Simulation summary

In the lab, Rb2PdCl6 (Fm-3m) shows a volume of 27.69 Å³/atom (diffraction). Calculations on vacancy-ordered double perovskite Rb2PdCl6 with DFT-PBE yield a volume per atom of 29.5 Å³ per atom.

With r2SCAN+rVV10, we obtain for K2IrBr6 [I4/m] a calculated E_gap of 0.19 eV.

With DFT (r2SCAN), we obtain for LuBiB2O6 [P21/c] a formation energy of -2.52 eV per atom.

With DFT (r2SCAN), we obtain for NiTeO4 [I41/a] a formation energy of -1.12 eV per atom.

When GdBO3 (P63/mmc) is measured, the volume is 12.60 Å³/atom (diffraction). Calculations on GdBO3 [Pbcm] with DFT-PBE yield a volume per atom of 10.1 Å³ per atom.

With DFT (r2SCAN), we obtain for Li5AlO4 [Pmmn] a total magnetic moment per atom of 0.00 μB per atom.

Calculations on KAlSiS4 [I-4] with DFT-PBE yield a total magnetic moment per atom of 0.00 μB per atom.

Calculations on Zr6BeSb2 [P-62m] with DFT (r2SCAN) yield a volume per atom of 21.4 Å³ per atom.

Calculations on K3CrS4 [Fmm2] with DFT-PBE yield a total magnetic moment per atom of 0.12 μB per atom.

With r2SCAN+U, we obtain for SrMnRhO6 [P312] a ρ of 4.78 g/cm³.

Calculations on LiZn2AlS4 [I-42m] with DFT (r2SCAN) yield a total magnetic moment per atom of 0.00 μB per atom.

With DFT (r2SCAN), we obtain for SrMnCuP2 [P3m1] a formation energy of -0.77 eV per atom.